Simulation summary

r2SCAN+rVV10 gives C3H10Br3HgN (space group P21/c) a volume of 13.7 Å³/atom.
r2SCAN meta-GGA predicts that Au6TiY (space group Pmm2) has a volume of 18.4 Å³/atom.
r2SCAN meta-GGA gives RhTi4C2Se (space group P-6m2) a volume of 13.0 Å³/atom.
r2SCAN meta-GGA predicts that In2MgCa (space group Fm-3m) has a volume of 25.2 Å³/atom.
r2SCAN+U gives Mn3OF5 (space group P1) a volume of 12.3 Å³/atom.
r2SCAN meta-GGA gives Ga3La5 (space group C2/m) a volume of 30.6 Å³/atom. Measurements on Ga3La5 (P4/ncc) find a volume of 30.02 Å³/atom (diffraction).
r2SCAN meta-GGA gives Sc4Rh2Pt (space group R-3m) a volume of 18.8 Å³/atom.
r2SCAN meta-GGA predicts that Al4NiSc2Ge2 (space group I4/mmm) has a volume of 16.9 Å³/atom.
r2SCAN meta-GGA predicts that Cu4RuY5 (space group P4/mmm) has a volume of 20.5 Å³/atom.
r2SCAN+rVV10 predicts that Rb3TeS2 (space group P-62m) has a volume of 38.4 Å³/atom.
r2SCAN meta-GGA predicts that Cu5Pt6Si (space group Immm) has a volume of 13.4 Å³/atom.
r2SCAN meta-GGA predicts that Co3Gd2Si5 (space group Ibam) has a volume of 14.9 Å³/atom.
r2SCAN+rVV10 gives CuKSeBr6 (space group C2) a volume of 31.0 Å³/atom.
r2SCAN meta-GGA gives Zn2Li3SbO6 (space group C2/m) a volume of 9.6 Å³/atom.
r2SCAN meta-GGA predicts that Rh3As2 (space group P21/m) has a volume of 17.6 Å³/atom.
r2SCAN meta-GGA predicts that Mn4Nb9Ge (space group I4/mcm) has a volume of 16.5 Å³/atom.
r2SCAN meta-GGA gives In2IrLa3 (space group Cmmm) a volume of 30.7 Å³/atom.
r2SCAN meta-GGA gives Mg2Y3 (space group R-3c) a volume of 29.3 Å³/atom.
r2SCAN+rVV10 gives SeF (space group P1) a volume of 21.7 Å³/atom.
r2SCAN meta-GGA predicts that Pd5Sr2As2 (space group P4/mmm) has a volume of 20.0 Å³/atom.
r2SCAN+rVV10 gives CsTl2Sb (space group Cmcm) a volume of 37.0 Å³/atom.
r2SCAN meta-GGA predicts that Hf2ZrBi (space group P21/m) has a volume of 23.5 Å³/atom.
r2SCAN meta-GGA predicts that SrGeN (space group P4/nmm) has a volume of 18.6 Å³/atom.
r2SCAN+rVV10 gives Rb6OSI2 (space group Fm-3m) a volume of 40.0 Å³/atom.
r2SCAN meta-GGA gives GaRh4Mg2Ge (space group P4/mmm) a volume of 13.8 Å³/atom.
r2SCAN meta-GGA gives Ta5W (space group Cmmm) a volume of 17.6 Å³/atom.
r2SCAN meta-GGA predicts that NiHf2N (space group Cmcm) has a volume of 13.8 Å³/atom.
r2SCAN meta-GGA predicts that Ga3Mo4Ti2C3 (space group C2/c) has a volume of 13.3 Å³/atom.
r2SCAN+rVV10 gives C5H7NO5S (space group P21/c) a volume of 9.2 Å³/atom. Measurements on C5H7NO5S (P21/c) find a volume of 10.00 Å³/atom (293 K, diffraction).
r2SCAN+U predicts that TlCa2PuCl8 (space group P2/m) has a volume of 30.8 Å³/atom.
r2SCAN meta-GGA predicts that InBS2 (space group R-3m) has a volume of 20.9 Å³/atom.
r2SCAN+rVV10 gives RuKCl4 (space group P-1) a volume of 24.4 Å³/atom.